* ThMn2Ge2 [I4/mmm]: the RPA on the volume (on r²SCAN's orbitals) V_0 (RPA) 18.57 Å^3/atom
* Li2 Mn1 O6 W1 [R3, rhombohedral]: the RPA on the volume (on r²SCAN's orbitals) V_0 (RPA) 9.46 Å^3/atom
* Pb1 Te2 [I4/mcm, tetragonal]: the RPA on the volume (on r²SCAN's orbitals) V_0 (RPA) 32.82 Å^3/atom
* B6 Ta5 [Cmmm, orthorhombic]: the RPA on the volume (on r²SCAN's orbitals) V_0 (RPA) 10.60 Å^3/atom; vs measured: volume 10.61 Å³/atom (diffraction)
* Al1 In1 O3 [P6_3/mmc, hexagonal]: the RPA on the volume (on r²SCAN's orbitals) V_0 (RPA) 10.92 Å^3/atom
* LiScSe2 [R-3m]: the RPA on the volume (on r²SCAN's orbitals) V_0 (RPA) 20.28 Å^3/atom
* Be17 Ti2 [R-3m, rhombohedral]: the RPA on the volume (on r²SCAN's orbitals) V_0 (RPA) 8.76 Å^3/atom
* Na1 O6 Sb1 Te1 [Imma, orthorhombic]: the RPA on the volume (on PBEsol's orbitals) V_0 (RPA) 14.53 Å^3/atom